crystal; symmetry; system; functional; remark; result; experimental value
NiF2; R-3m; at 3 GPa; rev-vdW-DF2; -; "cell parameter a 3.070 Å; cell parameter along the c axis 12.03 Å; volumetric mass density 4.908 g/cm³; average nearest-neighbor distance 2.016 Å; average nearest-neighbor distance at the 3-coordinate F site 2.016 Å"; NiF2 (P42/mnm) at ambient pressure: density 4.72 g/cm³ (pycnometry in benzene)
In4Al3P3As4; #160; -; GFN1-xTB (tight binding); without LO-TO splitting; top zone-centre optical mode 421 1/cm; -
YZn5; P6/mmm; -; PBEsol; -; volume 16.1 A^3/atom; volume 17.00 Å³/atom (diffraction)
Pd2TeSeS2; #4; under 8 GPa pressure; rVV10; -; electronic density of states near the Fermi level (within about 0.4 eV) 0.548 states/eV per atom; -